Computed values

| crystal | space group | system | method | remark | result | experimental value |
|---|---|---|---|---|---|---|
| Zr2PtNiSn2 | R3m | +1.5% uniaxial strain along [1-100] | r2SCAN | doubtful | mean electron mass 0.91 electron masses | - |
| rhombohedral AlBiSc2O6 | No. 146 | [0001] axis strained uniaxially by -2% | PBEsol | - | energy relative to the unstrained cell 2.502 meV/atom; uniaxial stress, positive in tension -3.270 GPa | - |
| trigonal Mo2W2S5Se3 | No. 156 | (0001) biaxial strain, ε = +3.6% | rVV10 | - | energy relative to the unstrained cell 34.65 meV/atom; mean in-plane stress, positive in tension 7.461 GPa | - |
| monoclinic ordered Hf0.5Ti0.5O2 | No. 8 | (010) biaxial strain, ε = +1% | r2SCAN | - | lattice constant a 12.86 Å; lattice constant b 3.833 Å; lattice constant c 6.814 Å; density 6.007 g/cm³; mean distance to the nearest neighbour 1.910 Å; shortest distance from O to its first shell of neighbours 1.744 Å | unstrained Hf0.5Ti0.5O2 (Pbcn): density 7.21 g/cm³ |
| wurtzite BP | No. 186 | - | PBEsol | - | volume 11.5 Å³ per atom | BP (F-43m): volume 11.68 Å³/atom (diffraction) |
| NiGaAlO4 | Imma | - | PBE+U | - | net moment 0.00 μB per atom | - |
| TiCoNi2Al2 | Amm2 | +1.6% uniaxial strain along [010], other dimensions held | LDA | - | density of states within about 0.2 eV of the Fermi level 0.662 states/eV per atom | - |
| hexagonal Al2B2As3P | No. 187 | - | PBE+D3(BJ) | - | lowest optical phonon at the zone centre (negative if imaginary) -349.6 cm⁻¹ | - |